| Crystal | Space group | Case | Functional | Remark | Result | measured |
|---|---|---|---|---|---|---|
| LiOH | P4/nmm | - | BEEF-vdW, with its ensemble's spread | - | formation energy -1.6 eV per atom | formation enthalpy = -487.5 kJ/mol (298 K, reaction-solution calorimetry) |
| chromium aluminum carbide MAX phase | P6$_{3}$/mmc, no. 194 | - | SCAN | - | elastic constant C$_{33}$ 344 GPa; elastic constant C$_{44}$ 129 GPa; elastic constant C$_{66}$ 143 GPa | - |
| SnAu$_{2}$K$_{2}$S$_{4}$ | P-1, no. 2 | geometry: r2SCAN-rVV10 | PBE0 | - | calculated direct band gap 3.61 eV | - |
| potassium ytterbium tungstate | C2/c, no. 15 | - | HSE06+D3 | - | calculated direct band gap 4.88 eV | - |
| nantokite (copper(I) chloride) | - | - | optB86b-vdW | without LO-TO splitting | ω$_{max}$(Γ) 151 cm⁻¹ | highest zone-centre phonon = 173 cm⁻¹ (single crystal, 80 K, Raman) |
| monazite-type lanthanum vanadate | - | - | r2SCAN0 | the highest polar mode's | TO phonon wavenumber at the Brillouin zone centre 928 cm⁻¹ | - |
| pyrite-type zinc disulfide | - | - | SCAN | - | calculated energy gap 1.8 eV | band gap = 2.7 eV |
| epsilon-FeSi | P213 | - | vdW-DF-cx | - | V/N 11 Å³ per atom | - |
| aluminum nitride | F-43m, no. 216 | - | HSEsol | without LO-TO splitting | ω$_{max}$(Γ) 673 cm⁻¹ | AlN (F-43m): highest zone-centre phonon = 646 cm⁻¹ (film, infrared spectroscopic ellipsometry) |
| ZnEu$_{2}$Ge$_{2}$OS$_{6}$ | P-42$_{1}$m, no. 113 | - | B3LYP | - | formation energy -1.4 eV per atom | - |
| rock-salt palladium hydride | - | - | revPBE | - | length of lattice vector a 4.155 Å | a = 4.02 Å (diffraction) |
| ruthenium dioxide | Pa-3, no. 205 | - | DFT (r2SCAN) | - | formation energy -1.1 eV per atom | RuO2 (P42/mnm): formation enthalpy = -72.8 kcal/mol (298 K) |